Within evGW0@r²SCAN, zinc tungstate (space group No. 13) (+2.4% uniaxial deformation along [001]) is found to have a calculated E_g^dir of 4.928 eV.
Rb2SeBr4 (space group No. 139) was studied in GW (G0W0 from PBEsol), where its calculated E_g^dir equals 4.087 eV.
Within DD-r²SCANH, Rb2MgSiS4 (space group I-42m) is found to have a calculated E_g^dir of 5.962 eV.
Within DFT-HSE06, TlInO2 (space group No. 166) is found to have a calculated E_g^dir of 2.021 eV.
RbCuSe (space group P63/mmc) was studied in DFT-HSE06, where its calculated E_g^dir equals 1.282 eV.
tungsten trioxide (space group No. 113) (-0.75% (001) biaxial strain) was studied in DFT-HSE06, where its calculated E_g^dir equals 2.338 eV. Experimentally, unstrained WO3 (P21/c) has a smallest direct gap of 3.5 eV (direct optical gap, photoelectrochemical).
cadmium sulfide (space group No. 152) was studied in DFT-PBEsol (remark: doubtful: the cell's symmetry or starting geometry may have kept it from a lower structure), where its calculated E_g^dir equals 0.943 eV. When CdS (hexagonal, P63mc) is measured, the band gap is 2.42 eV.
Li2TiTeO6 (space group Fm-3m) was studied in DFT-HSE06, where its calculated E_g^dir equals 3.772 eV and its optical transition energy (median) equals 9.640 eV. In the lab, Li2TiTeO6 (Pnn2) shows a band gap of 3.67 eV.